- Mn5Ni in P63/mmc: MACE-MPA-0 (machine-learned potential) bulk modulus K 143 GPa
- Bi2Se2Te in R3m: rev-vdW-DF2 volume per atom 30.8 A^3/atom [experiment: Bi2Se2Te (R-3m): volume = 29.43 Å³/atom (diffraction)]
- Sn6GeSi3 in R3m, +3% biaxial strain in the (0001) plane: GFN1-xTB (tight binding) total energy per atom referenced to zero strain 15.39 meV per atom, average in-plane stress (tensile positive) 2.794 GPa
- BaCaBiBr in R-3m, on the lattice of BaCaSbBr: HSE06 CBM effective mass 0.58 m₀
- AuSe2Br6 in P-1: MS-B86bl calculated bandgap 0.00 eV
- Ti4RuRh in P4/mmm, on the lattice of Zr4RuRh: LDA calculated bandgap 0.00 eV
- tantalum disulfide in P42/mnm: HSE06+D3(BJ) volume per atom 19.3 A^3/atom [experiment: TaS2 (Fmm2): volume = 35.06 Å³/atom (diffraction)]
- TiTaV2O6 in R3: r2SCAN volume per atom 10.9 A^3/atom